1. gamma-CuTi-type AgTi, uniaxial strain ∥ [110]: +1.6%: HSE06 volume 17.3 Å³/atom; vs observed: unstrained AgTi (P4/mmm): volume 17.17 Å³/atom (diffraction)